Computed values

At the r2SCAN level, Ti2Ta3C5 [I4/mmm, No. 139] shows a volume of 10.8 Å³/atom.
According to r2SCAN, Pd2CoTi3Ge3 [Amm2, No. 38] (-2% uniaxial deformation along [001]) has a density of states within about 0.2 eV of the Fermi level of 0.703 states/eV per atom, an energy relative to the unstrained cell of 3.127 meV/atom and a uniaxial stress, positive in tension of -3.392 GPa.
According to PBEsol, SnIn3Au2Pd2 [Amm2, No. 38] (-1.2% uniaxial deformation along [001]) has a volume of 19.5 Å³/atom.
According to PBE, GeS (germanium monosulfide) [Fm-3m, No. 225] (in the GeSe lattice) has a calculated band gap of 0.31 eV. Experiment gives unstrained GeS (orthorhombic distorted rocksalt, Pnma) a band gap of 1.7 eV.
According to r2SCAN, monoclinic HfO2 [P21/c] has a lattice constant a of 5.093 Å, a lattice constant b of 5.159 Å, a lattice constant c of 5.269 Å, a density of 10.24 g/cm³, a mean distance to the nearest neighbour of 2.066 Å and a β of the conventional cell of 99.48 °. In the lab, it shows a = 5.116, b = 5.172, c = 5.295 Å (on the paper's own axes) and a density of 10.3 g/cm³ (monoclinic, powder).
According to GFN1-xTB (tight binding), Mo3SnS8 [Imm2, No. 44] (remark: doubtful: it relaxed to a cell whose proportions differ from the given one's by over 8%) has a density of states within about 0.4 eV of the Fermi level of 0.179 states/eV per atom.
According to SevenNet-l3i5 (machine-learned potential), NiPtRu2Si8 [R3m, No. 160] has a lowest optical phonon at the zone centre (negative if imaginary) of 50.26 cm⁻¹.
At the PBEsol level, Pd3Fe2Mn [P4/mmm, No. 123] shows a net magnetic moment of 1.84 μB/atom.
According to PBEsol, MoFeBa2Se6 [I4/m, No. 87] (at a pressure of 1.5 GPa) (remark: doubtful) has a net magnetic moment of 0.20 μB/atom.
According to r2SCAN, GaZnPtCa [R3m, No. 160] (in the SrPtZnGa lattice) has a density of states within about 0.2 eV of the Fermi level of 0.431 states/eV per atom and a mean Fermi velocity of 6.370 10⁵ m/s.
At the PBE+D3(BJ) level, ZrSiTe [P4/nmm] shows a lattice constant a of 3.690 Å, a lattice constant c of 9.134 Å, a density of 6.593 g/cm³ and a mean distance to the nearest neighbour of 2.768 Å. As measured, it has a = 3.69, c = 9.496 Å (tetragonal, single crystal) and a density of 6.309 g/cm³ (tetragonal, X-ray density from lattice parameters).
According to PBE+D3, Mg2CaBa3B3O9F3 [R3, No. 146] has a hole mass (harmonic mean over directions) of 4.727 m_e.